- Cd1 Pb2 Sn2 Te5 [Imm2]: PBEsol volume 31.2 Å^3/atom
- Zr2N2O [C2/m]: PBEsol max. Γ phonon freq. (computed cell) 674.7 cm-1
- Ir1 Nb2 Zn1 [P4/mmm]: N12 density of states within about 0.2 eV of the Fermi energy 0.790 states/eV per atom, avg. Fermi velocity vF 4.331 10⁵ m/s, ħω_p (directional average) 5.782 eV, Drude plasma frequency for light polarized in the basal plane 6.401 eV, unscreened plasma frequency along c 4.284 eV, direction-averaged ρλ 7.787 10⁻¹⁶ Ω m²
- Nb5 W1 [Cmmm]: PET-OMat-S (machine-learned potential) (remark: without LO-TO splitting) highest Γ-point phonon frequency 227 cm-1
- Al2 Ga1 N4 Sc1 [Pmm2], -1% (001) biaxial strain: DD-RSH-CAM theoretical energy band gap 4.50 eV
- Ge9 Pb1 [I4̄m2]: MACE-MPA-0 (machine-learned potential) G_VRH 29.53 GPa, VRH Young's modulus 76.25 GPa, elastic constant C11 110.2 GPa, elastic constant C12 27.74 GPa, elastic constant C13 46.45 GPa, elastic constant C33 86.19 GPa
- Cd1 Ir7 [Fm3̄m], keeping the Ir₇In lattice: r²SCAN electrical resistivity at 300 K 10.5 μΩ cm
- Nb3Ni [Pm-3n]: r²SCAN+rVV10 density of states within about 0.2 eV of the Fermi energy 1.065 states/eV per atom
- palmierite-type Ba₃Nb₂O₈: PBEsol formation energy from the elements -2.96 eV/atom
- NbPd4 [I4/m], -0.5% biaxial strain in the (001) plane: PBEsol density of states within about 0.2 eV of the Fermi energy 0.791 states/eV per atom, E_strained − E_unstrained 0.553 meV per atom, mean in-plane normal stress in the tension-positive convention -1.115 GPa
- cubic ReO₃, at 6 GPa: HSE06 volume 12.7 Å^3/atom [measured: ReO3 (Pm-3m) at ambient pressure: volume 13.02 Å³/atom (diffraction)]
- Mn2CoIn [F-43m], -1.5% biaxial strain in the (111) plane: HSE06 (remark: not the ground state) theoretical energy band gap 0.00 eV
- Br5 I1 In1 La1 Na2 [P1]: r²SCAN volume 36.0 Å^3/atom
- Cd1 Mg1 O3 Zn1 [P1]: r²SCAN volume 13.1 Å^3/atom
- RbTlCuAuI4 [C2], +1% uniaxial strain along [100]: WC theoretical minimum direct band gap 2.527 eV
- La1 O10 Pd4 Y3 [Pm]: r²SCAN volume 12.9 Å^3/atom
- Ni1 Rh4 [I4/m], at 5 GPa: HSE06 volume 12.7 Å^3/atom
- Ag2 As4 Ba3 Cd2 [P3̄m1], keeping the Ba₃Au₂Cd₂As₄ lattice: PBEsol+D3(BJ) theoretical energy band gap 0.00 eV
- Cd1 O6 Pt1 Sn2 [Cmmm]: PBEsol volume 12.6 Å^3/atom
- Zr4Zn3In [P4/mmm]: BEEF-vdW density of states within about 0.2 eV of the Fermi energy 0.778 states/eV per atom
- MgGeAs2 [I-42d], at 3 GPa: r²SCAN volume 23.6 Å^3/atom
- Ga6 Sc1 Y2 [P6/mmm]: PET-OMAD-S (machine-learned potential) bulk modulus K 75 GPa
- C1 Ge1 Sn8 [R3m]: GFN1-xTB (tight binding) (remark: without LO-TO splitting) highest Γ-point phonon frequency 534 cm-1
- Al1 Nb1 O4 [I4₁md]: PBEsol Debye temperature ΘD from the average sound velocity 717.5 K
- Ag1 Cu1 In1 Sc1 [F4̄3m]: PET-MAD-S 1.6 (machine-learned potential) formation energy from the elements -0.31 eV/atom
- Au3Sn2Pb [R32]: r²SCAN formation energy from the elements -0.12 eV/atom
- L10 CoPt [P4/mmm], uniaxial strain ε = +1% along [001]: HSE06 density of states within about 0.2 eV of the Fermi energy 0.396 states/eV per atom, spin polarization near the Fermi level -43.81 %, maximum site-projected spin moment 2.360 Bohr magnetons [measured: CoPt (P4/mmm): ordered moment 1.7 μB (for Co, on a powder)]
- As1 Mg2 P3 [C2]: LDA theoretical energy band gap 1.15 eV
- CsCa4As3 [P4/mmm]: PBEsol volume 35.0 Å^3/atom
- GeSi5N8 [F-43m], -0.8% uniaxial strain along [111]: r²SCAN volume 8.4 Å^3/atom
- C2 In1 V4 Zn1 [P6̄m2]: PBEsol theoretical energy band gap 0.00 eV
- Al1 As5 Ga2 In2 [R3m]: AM05 volume 25.0 Å^3/atom